Calculated properties

alumina (Al2O3) (space group No. 160) by vdW-DF3-opt2 -> volume per atom 9.2 Å^3/atom [measured: Al2O3 (R-3c): volume = 8.47 Å³/atom (diffraction)]